First-principles data

| Compound | Symmetry | Theory | Remark | Highest zone-center phonon [cm-1] | experiment |
|---|---|---|---|---|---|
| HfSiO4 | Cmmm | GGA-PBEsol | without LO-TO splitting | 853 | HfSiO4 (I41/amd): highest zone-centre phonon = 1018 cm⁻¹ (Raman spectroscopy) |